Calculated properties

| Formula | Space group | Case | Theory | Remark | Volume [Å³/atom] | observed |
|---|---|---|---|---|---|---|
| K2Al2SeS3 | Cm | - | PET-OMAD-S+D3(BJ) (machine-learned potential) | - | 20.1 | - |
| HfCoNiSi3 | R3m | - | r2SCAN meta-GGA | - | 14.4 | - |
| CaGeN | P4/nmm | - | DFT-LDA | - | 15.1 | - |
| Rh3Pt | I4/mmm | - | r2SCAN meta-GGA | - | 14.1 | - |
| AsCuIn₂S₂ | I-4m2 | - | PET-OMat-S (machine-learned potential) | - | 24.2 | - |
| CdHgNd₂ | P4/mmm | 1:1 superlattice | r2SCAN meta-GGA | doubtful: the cells may be in different spin or electronic states, so their differences needn't come from the stated change | 29.1 | - |
| BiInSn | P3m1 | - | r2SCAN meta-GGA | - | 28.8 | - |
| alpha-AuTi | - | - | r2SCAN meta-GGA | - | 16.9 | AuTi (Pm-3m): volume 17.23 Å³/atom (diffraction) |
| Ca2Rh2SiGeN2 | P4mm | 1 + 1 superlattice | HSE06 hybrid DFT | - | 16.0 | - |
| AlGaPd₂ | P4/mmm | 1:1 superlattice | TM | - | 14.3 | - |
| AlB₄In | Pmmm | 1:1 superlattice | HSE06 hybrid DFT | - | 10.1 | - |
| Hf₆PdPt | Pm-3 | - | HSE06 hybrid DFT | - | 19.8 | - |
| CdCr₂Hf₄Zn | Pmmm | 2:2 superlattice | HSE06 hybrid DFT | - | 18.4 | - |
| chalcopyrite BCuSe₂ | - | - | DFT (PBEsol) | - | 16.6 | - |
| InN₂Sc | P-4m2 | 1:1 superlattice | TPSS | - | 15.3 | - |
| GeRu₂SiZr | P4/mmm | 1:1 superlattice | HSE06 hybrid DFT | - | 15.9 | - |
| Sc₂SeTe | R3m | - | r2SCAN meta-GGA | - | 22.8 | - |
| HgCu2SbSe2S2 | Fmm2 | 1 + 1 superlattice | DFT (PBEsol) | - | 23.1 | - |
| Fe₂Ni₃Pt | P4/mmm | - | PET-OMat-S (machine-learned potential) | - | 12.0 | - |
| Hf₂Sn | I4/mmm | - | DFT-LDA | - | 20.5 | - |
| Cu₅Mn | Amm2 | - | DFT (PBEsol) | not the ground state | 11.6 | - |
| Bi₂CaCdN₂Sr₄ | P4/mmm | 1:1 superlattice | DFT (PBEsol) | - | 25.4 | - |
| GeO₄Si | P2₁ | 2:2 superlattice | PET-OMat-S+D3(BJ) (machine-learned potential) | - | 14.1 | - |
| Eu₂GeSiZn₂ | P-6m2 | 1:1 superlattice | DFT (PBEsol) | - | 21.0 | - |
| Au₂Cd₂ScY | P4/mmm | 3:3 superlattice | PET-OMat-S (machine-learned potential) | - | 21.5 | - |
| Mo2SiGe3 | Amm2 | - | PET-MAD-S 1.6 (machine-learned potential) | - | 14.6 | - |
| MgAgHf2Zr2Pd2 | P4mm | 2 + 2 superlattice | PET-MAD-S 1.6 (machine-learned potential) | - | 19.6 | - |
| InNb₂PdV₂ | Cmm2 | 2:2 superlattice | r2SCAN meta-GGA | - | 16.4 | - |
| Br₂CsF₄HfRb | P2/m | 2:2 superlattice | HSE06 hybrid DFT | doubtful: it relaxed to a cell whose proportions differ from the given one's by over 8% | 28.6 | - |
| BiNb₂O₈Sb | Cm | 1:1 superlattice | WC | - | 13.6 | - |
| Cd₂Nb₄TiZr | P-4m2 | 1:1 superlattice | DFT (PBEsol) | - | 18.3 | - |
| Ag₄Au₂InSn | P3m1 | 1:1 superlattice | r2SCAN meta-GGA | - | 19.2 | - |